As1 Ba1 F1 Mg1, film, in (100) orientation,, thickness ≈ 11 Å, indices referred to the ordered cell, P substituted for the outermost As by r2SCAN meta-GGA → ionisation energy 3.8 eV
S2 Sb2 Te1 (R-3m, no. 166), two-dimensional crystal, 1 ML by rMS-RPBEl → ionisation energy 5.7 eV
Sr2AuSb (Fm-3m), (110) surface, 8.2 Å film by DFT (PBEsol) → ionisation energy 3.1 eV
K2 Mo1 O2 S2 (0 0 1) surface (C2/c, no. 15), slab thickness = 4.1 Å by DFT (PBEsol) → ionisation energy 5.7 eV
Bi2Se2Te, S substituting for Se (6-fold site) in a sheet, 1 in 14 by N12-SX (remark: doubtful) → ionisation energy 5.7 eV
ZnTiO3 (Cmc21), (010) surface, 13.7 Å film by OFR2 → ionisation energy 5.9 eV
VN (I41md), (110) surface, 5.6 Å film by r2SCAN meta-GGA → ionisation energy 3.1 eV
double perovskite Sr2LuBiO6 (0 1 0) surface, slab thickness = 5.9 Å by r2SCAN meta-GGA → ionisation energy 5.0 eV
Cu1 In1 S2, film, in (010) orientation,, thickness ≈ 8 Å, indices referred to the ordered cell, Se substituted for the outermost S by r2SCAN meta-GGA → ionisation energy 5.3 eV
Se1 Sn1 (P21/m, no. 11), two-dimensional crystal, 4 monolayers by DFT (PBEsol) (remark: doubtful: the cells may differ in a second way, such as a distortion that only some of them made, so their differences needn't come from the stated change) → ionisation energy 4.3 eV [experiment: Se1 Sn1 (orthorhombic (GeS-type, Pnma)): ionisation energy 4.92 eV ((100) face, XPS secondary cut-off)]
Cl4 Cr1 Rb2 (1 0 0) surface (I4/mmm, no. 139), slab thickness = 7.4 Å by HSE06 hybrid DFT → ionisation energy 4.9 eV
Mo2 S1 Se1 Te2, two-dimensional crystal by DFT-LDA (remark: doubtful) → ionisation energy 5.4 eV
Br6 Na1 Rb2 Rh1, film, in (10-10) orientation,, thickness: approx. 13 Å, indexing: ordered cell by DFT (PBEsol) → ionisation energy 5.2 eV
As1 Hf1 (0 0 1) surface (Cmcm, no. 63), slab thickness = 4.4 Å by HISS → ionisation energy 4.3 eV
Ga1 In1 S1 Se1 (1 0 0) surface (Pmn21, no. 31), slab thickness = 3.9 Å by HISS → ionisation energy 6.2 eV
Ba1 In1 O5 Ta1, film, in (110) orientation,, thickness: approx. 11 Å, indexing: ordered cell by WC → ionisation energy 5.2 eV
Ni1 Se1 Si1, film, in (100) orientation,, ca. 8 Å thick, outermost selenium exchanged for sulfur by r2SCAN meta-GGA → ionisation energy 4.8 eV
Be1 Se1 Te3 Zn3 (0 1 0) surface (Cm, no. 8), slab thickness = 8.3 Å by r2SCAN meta-GGA → ionisation energy 5.6 eV
chalcopyrite ZnSnN2 (I-42d), (110) surface, 10.0 Å film by r2SCAN meta-GGA → ionisation energy 5.5 eV
ordered Cd0.5Hg0.5S (1 0 0) surface (P-4m2, no. 115), slab thickness = 10.4 Å by HSE06 hybrid DFT → ionisation energy 6.3 eV
Cl6 In1 Ni1 Rb1 (11-20) surface (P312, no. 149), slab thickness = 9.5 Å by r2SCAN+rVV10 → ionisation energy 7.0 eV
MgGaAs (C2), (100) surface, 11.1 Å film by HSE06 hybrid DFT → ionisation energy 4.5 eV
scheelite-type LuVO4 (1 0 1) surface (I41/a, no. 88), slab thickness = 13.5 Å by HSE06 hybrid DFT → ionisation energy 7.1 eV
Al1 Ga3 N6 Sc2 (0 1 0) surface (Cmmm, no. 65), slab thickness = 19.2 Å by TM → ionisation energy 3.8 eV
As2 Cd1 Na4 (11-20) surface (R-3m, no. 166), slab thickness = 5.1 Å by HSE06 hybrid DFT → ionisation energy 3.4 eV
BaMgF4, (010) film, about 7 Å thick by HISS → ionisation energy 10.7 eV
I2 La2 Pb1 (R-3m, no. 166), two-dimensional crystal, 2 monolayers by HSE06+D3 → ionisation energy 4.6 eV
Ag1 Cl3 Co1, neutral V_Co in a sheet, periodic cell with 20 atoms by HSEsol (remark: not the ground state; doubtful) → ionisation energy 7.5 eV
wurtsalt ZnZrN2 (11-20) surface, slab thickness = 9.8 Å by DFT-LDA → ionisation energy 4.7 eV
F8 Sn2 Zr1 (C2/m, no. 12), two-dimensional crystal, 2 monolayers by SCAN+rVV10 → ionisation energy 6.8 eV
Al3 In1 P2 Sb2 (11-20) surface (R3m, no. 160), slab thickness = 10.5 Å by r2SCAN meta-GGA → ionisation energy 5.3 eV
LiCN4H2O, two-dimensional crystal by HISS → ionisation energy 6.8 eV